{"compound": "La4Cu4O4Se3S", "space_group": "P4mm", "method": "r²SCAN", "shear modulus G [GPa]": 40.2, "modulus of elasticity in tension [GPa]": 104, "Poisson's ratio ν": 0.29, "calculated density [g/cc]": 6.64, "bulk modulus under hydrostatic loading [GPa]": 81.7, "Ranganathan–Ostoja-Starzewski anisotropy index": 0.41}
{"compound": "intermetallic HfCuZn4", "space_group": "P4/mmm", "method": "r²SCAN", "bare plasma frequency ω_pl [eV]": 6.15, "r.m.s. Fermi speed [×10⁵ m/s]": 7.89, "ρλ [×10⁻¹⁶ Ω m²]": 10.8, "ħω_p,min [eV]": 4.41, "maximum plasma frequency [eV]": 6.85, "product of bulk resistivity and mean free path (ρ_0λ) along the optimal axis [×10⁻¹⁶ Ω m²]": 8.64}
{"compound": "HfTi2Pd4As4", "space_group": "Pm", "method": "r²SCAN", "shear modulus G [GPa]": 54.4, "modulus of elasticity in tension [GPa]": 144, "Poisson's ratio ν": 0.33, "calculated density [g/cc]": 8.84, "bulk modulus under hydrostatic loading [GPa]": 136, "Ranganathan–Ostoja-Starzewski anisotropy index": 0.23}
{"compound": "SrLaMgTaO6", "space_group": "Pc", "method": "r²SCAN", "V_zz at the Sr nucleus [×10²¹ V/m²]": -4.47, "Sr quadrupolar asymmetry parameter η_Q": 0.48, "absolute value of eQV_zz/h at the strontium nucleus [MHz]": 33.0, "highest-frequency Sr NQR line [MHz]": 5.39, "V_zz at the La nucleus [×10²¹ V/m²]": -10.4, "La quadrupolar asymmetry parameter η_Q": 0.39}
{"compound": "AgB2O4", "space_group": "I-42d", "method": "r²SCAN", "∂E_g/∂p [meV/GPa]": 0.3, "calculated band gap volume deformation potential [eV]": -0.05, "calculated dE_g^dir/d ln V [eV]": -0.05, "relative change in magnetic moment per unit volumetric strain, (dM/M)/(dV/V)": 0.01, "bulk modulus under hydrostatic loading [GPa]": 170}
{"compound": "BaMnSi3O9", "space_group": "P-6c2", "method": "r²SCAN+U", "m_h (∥ ab) [mₑ]": 7.9, "hole effective mass along c [mₑ]": 1.7}
{"compound": "CaBi", "space_group": "C2/m", "method": "r²SCAN+rVV10", "ρλ along the worst axis [×10⁻¹⁶ Ω m²]": 121}
{"compound": "iridium boride Ir2B3", "space_group": "C2/m", "method": "r²SCAN", "bandgap calculated with spin–orbit coupling (SOC) [eV]": 0.00}
{"compound": "La2SiO4(CO3)", "space_group": "P-1", "method": "r²SCAN", "mean La Bader volume [Å^3]": 17.9, "mean Si Bader volume [Å^3]": 2.9, "mean C Bader volume [Å^3]": 2.8, "mean O Bader volume [Å^3]": 14.3}
{"compound": "trifluorophenylboronic acid (C6H4BF3O2)", "space_group": "P-1", "method": "r²SCAN + spin-orbit coupling", "spin-splitting energy ΔE (VB) [meV]": 0.00, "spin-splitting coefficient α_VB [eV Å]": 0.00, "magnitude of the conduction-band spin splitting [meV]": 0.00, "spin-splitting coefficient α_CB [eV Å]": 0.00}
{"compound": "C6H6BiCl4N3", "space_group": "P-1", "method": "r²SCAN+rVV10", "electron effective mass for density of states calculations [mₑ]": 7.6, "N_C (300 K) [cm⁻³]": 5.2e+20, "energy of the next conduction band above the lowest one [eV]": 0.06, "hole effective mass [mₑ]": 6.5, "hole density-of-states effective mass [mₑ]": 6.9, "VB effective density of states at room temperature [cm⁻³]": 4.6e+20}
{"compound": "Cs2Ag2NpSe4", "space_group": "C2/m", "method": "r²SCAN+rVV10", "abs(m_spin) on Np (SOC) [μ_B]": 2.93}
{"compound": "magnesium platinum germanide Mg5Pt4Ge", "space_group": "P4/mmm", "method": "r²SCAN", "atomic volume [Å³/atom]": 16.0}
{"compound": "GdNiBC", "space_group": "P4/nmm", "method": "r²SCAN", "absolute value of eQV_zz/h at the nickel nucleus [MHz]": 11.0, "highest-frequency Ni NQR line [MHz]": 5.49, "V_zz at the B nucleus [×10²¹ V/m²]": -1.62, "B quadrupolar asymmetry parameter η_Q": 0.00, "absolute value of eQV_zz/h at the boron nucleus [MHz]": 1.59, "highest-frequency B NQR line [MHz]": 0.796}
{"compound": "copper plutonium chloride CuPuCl6", "space_group": "C2/m", "method": "r²SCAN+rVV10", "local magnetic moment on Cu [μ_B]": -0.58, "local magnetic moment on Pu [μ_B]": 3.90}
{"compound": "BaCu2Si", "space_group": "R-3m", "method": "r²SCAN", "atomic volume [Å³/atom]": 21.2}
{"compound": "Pd4Pt3In", "space_group": "C2/m", "method": "r²SCAN", "density of states at the Fermi level [per eV per atom]": 1.10}
{"compound": "lithium niobium iodide LiNbI6", "space_group": "C2/m", "method": "HSE", "calculated energy gap [eV]": 1.02}
{"compound": "intermetallic SrIr3Al2", "space_group": "P6/mmm", "method": "r²SCAN", "interband part of Im ε(ω) at a photon energy of 3 eV": 7.3, "interband part of Im ε(ω) at a photon energy of 5 eV": 4.5}
{"compound": "scandium neptunium titanium oxide ScNpTiO6", "space_group": "P42nm", "method": "r²SCAN", "VB effective density of states at room temperature [cm⁻³]": 1.8e+21, "spacing between the uppermost valence band and the next one of like spin [eV]": 0.00, "depth of the opposite-spin valence-band top below the VBM [eV]": 1.46}
{"compound": "intermetallic YSc2In", "space_group": "Immm", "method": "r²SCAN", "intensity reflection coefficient at 450 nm [%]": 48, "intensity reflection coefficient at 550 nm [%]": 52, "intensity reflection coefficient at 633 nm [%]": 51, "intensity reflection coefficient at 650 nm [%]": 52}
{"compound": "scandium ruthenium aluminum germanide Sc3Ru3AlGe2", "space_group": "P-62m", "method": "r²SCAN", "V_zz at the Ge nucleus [×10²¹ V/m²]": 10.5, "Ge quadrupolar asymmetry parameter η_Q": 0.00, "absolute value of eQV_zz/h at the germanium nucleus [MHz]": 50.0, "highest-frequency Ge NQR line [MHz]": 8.33}
{"compound": "silver chromium diselenide (AgCrSe2)", "space_group": "R3m", "measured": "volume 20.74 Å³/atom (300 K, diffraction)", "method": "r²SCAN", "atomic volume [Å³/atom]": 21.2}
{"compound": "intermetallic Sc4ZnGaAl2", "space_group": "R-3m", "method": "r²SCAN", "interband part of Im ε(ω) at a photon energy of 0.5 eV": 1.9, "interband part of Im ε(ω) at a photon energy of 0.75 eV": 7.7, "interband part of Im ε(ω) at a photon energy of 1 eV": 12, "interband part of Im ε(ω) at a photon energy of 1.25 eV": 20, "interband part of Im ε(ω) at a photon energy of 1.5 eV": 38, "interband part of Im ε(ω) at a photon energy of 2 eV": 26}